Computed values

## Al2 As1 P1 (space group P-4m2)
PET-OMat-S (machine-learned potential) results
bulk elastic modulus: 74 GPa

## Na1 O1 Rb1 (space group P4/nmm), at 1.5 GPa
DFT (PBEsol) results
cell parameter a: 4.423 Å
unit-cell edge length c: 6.353 Å
D_calc: 3.325 g/cm^3
average distance from each atom to its closest neighbor: 2.319 Å
d_min(Na–first shell): 2.124 Å
d_max from Na to its first coordination shell: 2.124 Å

## Co1 Fe4 Ni1 (space group Pm), applied [100]–[010] shear of +4.5%
DFT (PBE) results
magnetic moment per atom: 2.06 μB per atom

## Al1 Ga1 In4 N6 (space group P3m1)
GFN1-xTB (tight binding) results
atomic volume: 15.7 A^3/atom

## SnC4 (space group R3m)
PET-OMat-S (machine-learned potential) results
arithmetic mean of the Voigt and Reuss shear moduli: 63.60 GPa
VRH Young's modulus: 172.5 GPa
elastic tensor component C11: 386.3 GPa
elastic tensor component C12: 82.59 GPa
elastic tensor component C13: 144.8 GPa
elastic tensor component C33: 287.2 GPa

## β′-AgZn (space group Pm-3m)
MACE-MPA-0 (machine-learned potential) results
formation energy per atom: -0.05 eV per atom
expt.: formation enthalpy = -13 kJ/mol

## W2GeSi3 (space group Cm), -2.4% biaxial strain in the (001) plane
MACE-MPA-0 (machine-learned potential) results
strain energy: 28.26 meV/atom
average in-plane stress (tensile positive): -13.87 GPa

## 1T-TiSe2 (space group P-3m1)
optB88-vdW results
remark: without LO-TO splitting
highest optical phonon frequency at Γ: 284 1/cm

## O2 Si1 (space group P6_222)
WC results
calculated lowest direct bandgap: 6.052 eV
expt.: O2 Si1 (P42/mnm): optical gap = 8.75 eV (single crystal, 290 K, optical absorption threshold)

## In1 O3 Sc1 (space group P6_3/mmc)
DFT-LDA results
atomic volume: 12.4 A^3/atom

## Na2 Nb1 O6 Ta1 (space group R3), -1% isotropic strain within the (0001) plane
r2SCAN meta-GGA results
atomic volume: 11.7 A^3/atom

## spinel CdIn2O4 (space group Fd-3m), +2.4% isotropic strain within the (001) plane
DFT (PBE) results
strain energy: 6.442 meV/atom
average in-plane stress (tensile positive): 3.055 GPa